Compound & Space group & Case & Theory & Remark & Result & experiment \\
\hline
zinc tin oxide ZnSn$_{5}$O$_{6}$ & Cm & - & r2SCAN+rVV10 & - & hole mass (harmonic mean over directions) 0.692 m_e & - \\
niobium selenide Nb$_{2}$Se$_{5}$ & I4/mmm & at 4 GPa & PBEsol & - & volume 34.3 Å³/atom & - \\
tin strontium hafnium oxide SnSrHf$_{2}$O$_{6}$ & Pmm2 & - & PBE & doubtful & hole mass (harmonic mean over directions) 1.417 m_e & - \\
tetragonal zircon BiVO4 & I41/amd & - & PBE & - & volume 14.8 Å³/atom & volume = 14.63 Å³/atom (diffraction) \\